Benchmark for C6H4O4N2·H2O (P-1)

Volume. Calculations give 9.02 Å³/atom with r2SCAN+rVV10. Experiment gives 10.20 Å³/atom (293 K, diffraction) and 9.83 Å³/atom (293 K, diffraction).